First-principles data

## CuPd<sub>6</sub>As [C2/m, monoclinic]
BEEF-vdW results
density of states N(E) averaged over approximately E<sub>F</sub> ± 0.4 eV: 0.727 states/eV per atom

## MnZnAsO [P4/nmm, tetragonal], neutral O<sub>i</sub>, 32-atom supercell
r²SCAN+rVV10 results
density of states N(E) averaged over approximately E<sub>F</sub> ± 0.4 eV: 0.324 states/eV per atom
spin polarization near E<sub>F</sub>: 9.35 %
maximum local spin moment: 4.119 μB

## NiRhSi<sub>2</sub> [P4mm, tetragonal], Cu<sub>Ni</sub>, on 1 of 8 sublattice sites
DFT (r2SCAN) results
density of states N(E) averaged over approximately E<sub>F</sub> ± 0.4 eV: 0.316 states/eV per atom

## SiSn [Fmmm], neutral Li interstitial, 48-atom cell
r²SCAN+rVV10 results
density of states N(E) averaged over approximately E<sub>F</sub> ± 0.4 eV: 0.171 states/eV per atom

## NaCl-type CdSe, Li<sub>Cd</sub>, dopant: Li, 6.25%
DFT (PBEsol) results
density of states N(E) averaged over approximately E<sub>F</sub> ± 0.4 eV: 0.409 states/eV per atom

## Pt<sub>2</sub>TaS<sub>3</sub>Se<sub>3</sub> [P3m1, trigonal]
DFT (r2SCAN) results
density of states N(E) averaged over approximately E<sub>F</sub> ± 0.4 eV: 0.229 states/eV per atom

## YRh4B4 [P42/nmc], Ag substituting for Rh, 12.5% Ag
DFT-LDA results
density of states N(E) averaged over approximately E<sub>F</sub> ± 0.4 eV: 0.392 states/eV per atom

## PtIn2 [Fm-3m], Hg substituting for In, 1 in 16
HSE03 results
density of states N(E) averaged over approximately E<sub>F</sub> ± 0.4 eV: 0.365 states/eV per atom

## IrTiGe [P-6m2, hexagonal]
DFT (PBEsol) results
density of states N(E) averaged over approximately E<sub>F</sub> ± 0.4 eV: 0.630 states/eV per atom

## D019 PtCo<sub>3</sub>, neutral Vac<sub>Pt</sub>, 24-atom supercell
r²SCAN+rVV10 results
density of states N(E) averaged over approximately E<sub>F</sub> ± 0.4 eV: 0.688 states/eV per atom
spin polarization near E<sub>F</sub>: -62.55 %
total spin moment per cell: 36.35 μB
maximum local spin moment: 2.064 μB

## Pd<sub>2</sub>Se<sub>3</sub> [R-3c, rhombohedral], neutral Se<sub>Pd</sub>, 30-atom supercell
DFT (r2SCAN) results
density of states N(E) averaged over approximately E<sub>F</sub> ± 0.4 eV: 0.492 states/eV per atom

## SnZr<sub>3</sub> [Pm-3m, cubic]
PBEsol+SOC results
density of states N(E) averaged over approximately E<sub>F</sub> ± 0.4 eV: 1.263 states/eV per atom

## Ni<sub>2</sub>SnSe<sub>3</sub> [P-3m1, trigonal]
DFT-LDA results
density of states N(E) averaged over approximately E<sub>F</sub> ± 0.4 eV: 0.550 states/eV per atom

## Mo<sub>6</sub>W<sub>5</sub>V [Immm, orthorhombic], Re<sub>Mo</sub> (next to 2 V and 6 W), on 1 of 12 sublattice sites
DFT (PBEsol) results
remark: doubtful: it relaxed to a cell whose proportions differ from the given one's by over 8%
density of states N(E) averaged over approximately E<sub>F</sub> ± 0.4 eV: 0.515 states/eV per atom

## GaPt<sub>6</sub>Ba<sub>2</sub>Ge [R-3m, rhombohedral]
HISS results
density of states N(E) averaged over approximately E<sub>F</sub> ± 0.4 eV: 0.313 states/eV per atom

## RhV<sub>3</sub>Hf<sub>2</sub> [R-3m, rhombohedral], neutral Va<sub>V</sub>, 24-atom supercell
r²SCAN+SOC results
density of states N(E) averaged over approximately E<sub>F</sub> ± 0.4 eV: 0.975 states/eV per atom

## L21 AlCo<sub>2</sub>Ti
r²SCAN+rVV10 results
density of states N(E) averaged over approximately E<sub>F</sub> ± 0.4 eV: 0.347 states/eV per atom
spin polarization near E<sub>F</sub>: 85.85 %
maximum local spin moment: 0.808 μB
expt.: ordered moment 0.35 μB (for Co)

## Co<sub>3</sub>Ti<sub>2</sub>Sc [P4/mmm, tetragonal]
OFR2 results
density of states N(E) averaged over approximately E<sub>F</sub> ± 0.4 eV: 0.559 states/eV per atom
spin polarization near E<sub>F</sub>: 53.74 %
maximum local spin moment: 1.053 μB

## Zn<sub>3</sub>Pd<sub>4</sub>Mn [Pmmm, orthorhombic]
HISS results
density of states N(E) averaged over approximately E<sub>F</sub> ± 0.4 eV: 0.188 states/eV per atom
spin polarization near E<sub>F</sub>: -4.26 %
maximum local spin moment: 4.553 μB

## GaAl<sub>5</sub>AuLa [P4mm, tetragonal]
DFT (PBEsol) results
density of states N(E) averaged over approximately E<sub>F</sub> ± 0.4 eV: 0.291 states/eV per atom
mixing enthalpy with respect to P4/mmm LaAuGa<sub>6</sub> and P4/mmm LaAuAl<sub>6</sub>: -43.71 meV per atom

## Y<sub>3</sub>GeC [Cmcm, orthorhombic], neutral N<sub>i</sub>, 30-atom supercell
hybrid DFT (HSE06) results
density of states N(E) averaged over approximately E<sub>F</sub> ± 0.4 eV: 0.430 states/eV per atom

## BaLaAu2Zn2 [P-3m1], Ga substituting for Zn, 1 in 8
DFT (r2SCAN) results
density of states N(E) averaged over approximately E<sub>F</sub> ± 0.4 eV: 0.693 states/eV per atom

## InPdGd [P31m, trigonal]
TASK results
density of states N(E) averaged over approximately E<sub>F</sub> ± 0.4 eV: 0.469 states/eV per atom
spin polarization near E<sub>F</sub>: -4.31 %
maximum local spin moment: 6.906 μB

## TaHf<sub>4</sub>VC<sub>6</sub> [P1, triclinic]
r²SCAN+SOC results
density of states N(E) averaged over approximately E<sub>F</sub> ± 0.4 eV: 0.305 states/eV per atom